Calculations on 2H-tungsten(IV) selenide (P6₃/mmc, hexagonal) (-3% uniaxial strain along [0001], other dimensions held) with DD-RSH-CAM yield a calculated electronic band gap of 1.3 eV. Measurements on unstrained WSe2 (P63/mmc) find a band gap of 1.22 eV (indirect).
Calculations on cubic perovskite CaNbO₃ with PBEsol yield an average volume per atom of 13 Å³ per atom.
Calculations on LiCdInSe₃ (Cm, monoclinic) (+1.2% biaxial strain in the (001) plane) with r2SCAN+D4 yield a calculated electronic band gap of 1.5 eV.
Calculations on RbLiTeF₆ (P312, trigonal) with HSE06 yield an average volume per atom of 18 Å³ per atom.
With HSE06, we obtain for CaInVF6 (P312) an average volume per atom of 18 Å³ per atom.
With SevenNet-0 (machine-learned potential), we obtain for RbBrF₂ (P6₃/mmc, hexagonal) (-1% biaxial strain in the (0001) plane) a lowest zone-center optical phonon frequency (negative if imaginary) of 20.41 cm⁻¹.
With PBEsol, we obtain for CsRbAuCl (R3m) an average volume per atom of 40 Å³ per atom.
Calculations on CdCrSn (P4/nmm) with rVV10 yield a calculated electronic band gap of 0.0 eV.
Calculations on Fe₂Ni₂Ga (R-3m, rhombohedral) with PBEsol yield a total magnetic moment per atom of 1.1 μB/atom.
Calculations on zinc metasilicate (R3c, rhombohedral) with r2SCAN+D3(BJ)-ATM yield an average volume per atom of 8 Å³ per atom. Experiment gives ZnSiO3 (C2/c) a volume of 11.05 Å³/atom (diffraction).
With r2SCAN+D3(BJ), we obtain for Sc3Ru2Ga (P4/mmm) a D(E) averaged from about 0.2 eV below to about 0.2 eV above EF of 0.464 states/eV per atom.
Calculations on ordered NiTe₀.₂₅S₀.₇₅ (Pm, monoclinic) (+1.5% uniaxial strain along [100]) with HSE06 yield a D(E) averaged from about 0.2 eV below to about 0.2 eV above EF of 0.496 states/eV per atom.
Calculations on ordered Sn₀.₁₂₅Si₀.₈₇₅ (Cm, monoclinic) with GW (G0W0@HSE06) yield a calculated lowest direct band-gap energy E_dir of 1.191 eV.
Calculations on MgZn₅ (P-6m2, hexagonal) with HSE06 yield a calculated electronic band gap of 0.0 eV. In the lab, MgZn5 (phase not stated) shows a band gap of 0 eV (metallic, no gap).
With HSE06, we obtain for CoPt₂ (Immm, orthorhombic) (remark: without LO-TO splitting) a highest-frequency Γ mode without LO–TO splitting of 213 cm⁻¹.
With SCAN, we obtain for SrAg₂Se₂ (P-3m1, trigonal) a ΔHf of -1.0 eV atom⁻¹.
Calculations on niobium disulphide (R-3m, rhombohedral) with optB88-vdW yield an average volume per atom of 20 Å³ per atom.
With PBEsol, we obtain for Hf₂ZrAg (P4/mmm, tetragonal) a lowest zone-center optical phonon frequency (negative if imaginary) of 85.62 cm⁻¹, a phonon-induced electrical resistivity parallel to the basal plane at 300 K of 29.59 μΩ-cm, a c-axis resistivity due to electron-phonon scattering at 300 K of 45.90 μΩ-cm, an electron-phonon coupling parameter of 0.365 and a mean free path le of conduction electrons at 300 K of 5.439 nm.
With HSE06, we obtain for BaLi₂SiTe₃Se (Cm, monoclinic) an average volume per atom of 30 Å³ per atom.
With PET-OMAD-S (machine-learned potential), we obtain for ordered Cd₀.₂₅Zn₀.₇₅S₀.₇₅Te₀.₂₅ (Cm, monoclinic) an average volume per atom of 23 Å³ per atom.
Calculations on Pd₆In₃HfGa₂ (Cmmm, orthorhombic) with LDA (remark: doubtful: it includes the strain energy of another functional's geometry) yield a ΔHf of -0.6 eV atom⁻¹.
With HSE06+BSE, we obtain for ZnCd₂C₃N₆ (C2/m, monoclinic) (-1% biaxial strain in the (010) plane) a n_BSE(589 nm) of 2.185.
With r2SCAN, we obtain for Ba₄Sr₂Te₅S (Cm, monoclinic) a ΔHf of -2.1 eV atom⁻¹.
With PBEsol, we obtain for Ta₃W (P4/mmm, tetragonal) a D(E) averaged from about 0.2 eV below to about 0.2 eV above EF of 1.045 states/eV per atom, a mean Fermi velocity ⟨vF⟩ of 5.879 10⁵ m/s, a VRH shear modulus G of 74.00 GPa, an E_VRH of 200.9 GPa, an elastic stiffness constant C11 of 333.1 GPa and an elastic stiffness constant C12 of 188.6 GPa.
With PBEsol, we obtain for Ir₃ZnGa₂ (P4/mmm, tetragonal) a ΔHf of -0.4 eV atom⁻¹.
With mBEEF, we obtain for RbMgAgTe₂ (I-4m2, tetragonal) (+0.5% uniaxial strain along [001]) an average volume per atom of 33 Å³ per atom.
Calculations on InGa3Sb4 (Pmm2) with r2SCAN yield a ΔHf of -0.2 eV atom⁻¹.
Calculations on Ca₃Be₂Cu₂As₄ (P-3m1, trigonal) with PET-OMAD-S (machine-learned potential) yield a bulk elastic modulus of 69 GPa.
With PBEsol, we obtain for Ir₃Ge (I4/mcm, tetragonal) (remark: without LO-TO splitting) a highest-frequency Γ mode without LO–TO splitting of 294 cm⁻¹.
With PET-OMat-S (machine-learned potential), we obtain for CdSn₄Te₅ (I4/mmm, tetragonal) an average volume per atom of 32 Å³ per atom.
Calculations on ZrAl₂Si (I4/mmm, tetragonal) with MS2 yield a D(E) averaged from about 0.2 eV below to about 0.2 eV above EF of 0.409 states/eV per atom and a mean Fermi velocity ⟨vF⟩ of 5.259 10⁵ m/s.
Calculations on LiFeHf₂O₆ (R3, rhombohedral) with PBEsol (remark: doubtful) yield a reciprocal of the direction-averaged inverse hole effective mass of 3.212 m₀.